Calculated properties

lead cadmium bromide PbCdBr<sub>4</sub>, freestanding sheet, under an in-plane biaxial strain of +1%; GLLB-SC; effective mass of electrons: 0.64 m₀
cesium yttrium silver fluoride Cs<sub>2</sub>YAgF<sub>6</sub> in Fm-3m; r2SCAN; hole effective mass m<sub>h</sub>* harmonically averaged over directions: 2.650 m₀
InGaSe2 in P3m1, -3% uniaxial strain along [11-20]; HSE06@PBE; calculated band-gap energy: 1.2 eV
lead telluride PbTe in P6<sub>3</sub>/mmc; LDA; mean atomic volume: 40 Å3/atom [observed: PbTe (Fm-3m): volume 33.60 Å³/atom (diffraction)]
TaAu<sub>7</sub> intermetallic in Im-3m; PBEsol; calculated band-gap energy: 0.0 eV
fluorite CdF2 in Fm-3m, -4.5% uniaxial strain along [110], other dimensions held; GW (G0W0@PBE); calculated band-gap energy: 5.6 eV [observed: unstrained CdF2 (Fm-3m): band gap 8.0 eV (approximate value)]
gallium aluminum antimonide Ga<sub>5</sub>AlSb<sub>6</sub> in P3m1; SevenNet-l3i5 (machine-learned potential); enthalpy of formation: -0.1 eV per atom
ruthenium tantalum oxide RuTaO<sub>4</sub> in Cmmm; SevenNet-0 (machine-learned potential) (remark: without LO-TO splitting); highest phonon wavenumber at q = 0 (without LO–TO splitting): 680 1/cm
wurtzite AlP in P6<sub>3</sub>mc, +3% axial strain in the [1-100] direction; GFN1-xTB (tight binding); mean atomic volume: 22 Å3/atom
Li<sub>2</sub>Co<sub>12</sub>As<sub>3</sub>P<sub>4</sub> in P-6; PBE; enthalpy of formation: -0.5 eV per atom
ordered Ga<sub>0.5</sub>Al<sub>0.5</sub> in Pm-3m; LDA (remark: doubtful: it includes the strain energy of another functional's geometry); enthalpy of formation: 0.1 eV per atom
ordered In<sub>0.5</sub>Ga<sub>0.25</sub>Al<sub>0.25</sub>Sb in P3m1, (11-20) in-plane biaxial strain of -1.2%; PBE; mean atomic volume: 33 Å3/atom